Calculated properties

formula	symmetry	case	method	remark	result	measured
In8BiAs7	F-43m	(311) surface	r2SCAN+rVV10	-	surface energy per unit area 0.74 J/m^2	-
AlGaN2	P3m1	(01-13) surface	r2SCAN	-	surface energy per unit area 2.73 J/m^2	-
NaBrO2	P21/c	-	r2SCAN	-	net magnetic moment μ 0.00 μB per atom	-
Sc5S7	C2/m	interstitial Sc	r2SCAN	with the framework broken	binding energy for single-Sc insertion -0.61 eV	-
copper(II) metavanadate	P-1	-	r2SCAN+U	-	E-modulus 74 GPa	-
Bi6O12Te	R-3	-	r2SCAN+rVV10	-	equilibrium crystal shape (ECS) elongation 1.85; degree of flatness of the equilibrium particle shape 1; dominant facet family's share of the equilibrium crystal shape (ECS) area 66 %; average surface energy γ_avg of the Wulff particle 0.53 J/m^2; formation energy E_f of 5 nm NPs -1.271 eV atom⁻¹; degree of sphericity of the equilibrium crystal habit 0.868	-
AlFe5Si4	P2_12_12_1	-	r2SCAN	-	ΔH_f -0.26 eV atom⁻¹	-
CaNi4O6	Cmcm	-	r2SCAN	-	modulus of elasticity in shear 77 GPa; E-modulus 203 GPa	-
Pd4RbSe2	Cmmm	-	r2SCAN	-	mean atomic volume 21.4 Å³ per atom	-
GeNa2Se3	P2_1/c	-	r2SCAN	-	modulus of elasticity in shear 10 GPa; E-modulus 25 GPa	-
Cd3HgS4	P-43m	Sb_S defect	the study of a defect (r2SCAN+rVV10, against HSE06's band edges, with one trapped carrier's self-interaction removed)	-	defect formation energy at mid-gap under the most favorable growth conditions 2.14 eV	-
AlNiZr	P-62m	(11-21) surface	r2SCAN	-	H adsorption energy (r2SCAN) -1.15 eV; *CH3 adsorption energy ΔE from r2SCAN -0.36 eV; r²SCAN adsorption energy difference ΔE_H − ΔE_CH3 -0.79 eV	-
Lu2Ge2O7	C2/m	-	HSE06	-	calculated minimum direct band gap 5.68 eV; calculated E_g (with SOC) 5.67 eV	-
F6InSc	R-3	-	r2SCAN	-	net magnetic moment μ 0.00 μB per atom	-
Al2NdPt3	P6/mmm	(20-21) surface	r2SCAN	-	work function φ 3.99 eV	-
Si8Te7S	P-1	-	r2SCAN+D4	-	mass per unit volume 4.57 g/cc; energy relative to competing phases 374 meV per atom	-
KLaTe4	P4/nbm	(001) surface	r2SCAN	-	surface energy per unit area 0.26 J/m^2	-
PbMo6S8	R-3	-	r2SCAN	-	mean atomic volume 19.2 Å³ per atom	volume = 18.63 Å³/atom (diffraction)
In2S2Te	I4_1md	-	r2SCAN+rVV10	-	bulk modulus B_0 20 GPa	-
AgPdTb2	P4/mmm	-	r2SCAN	-	modulus of elasticity in shear 24 GPa; E-modulus 66 GPa	-
L12 Pd3Ti	-	(221) surface	r2SCAN	-	surface energy per unit area 1.94 J/m^2	-
Gd2NBr2	P-3m1	-	r2SCAN+rVV10	-	energy cost of exfoliation per unit area (ΔE_exf) 16.2 meV Å⁻²	-
Be2SSe	P-4m2	-	r2SCANh	-	calculated E_gap 3.52 eV	-
BaCdSn3	I4mm	(112) surface	r2SCAN	on the Cd side of (112), O next to Ba, H to Ba and Sn	E_a(H2O(g) dissociative adsorption, r2SCAN) 0.34 eV; ΔE‡_diss(H2O*, r²SCAN) 0.99 eV; DFT-r2SCAN transition-state energy for bond cleavage in H2O 0.339 eV	-